Simulation summary

formula & space group & theory & result & measured \\
\hline
Hg3Se2Br2 & C2/m & AM05 & lattice constant a 18.682 Å; lattice constant b 9.515 Å; lattice constant c 9.651 Å; cell angle β 90.59 degrees & a = 17.529, b = 9.408, c = 9.775 Å (on the paper's own axes) \\
A15 Nb$_{3}$Ir & - & r²SCAN0 & lattice constant a 5.128 Å & a = 5.135 Å (A15) \\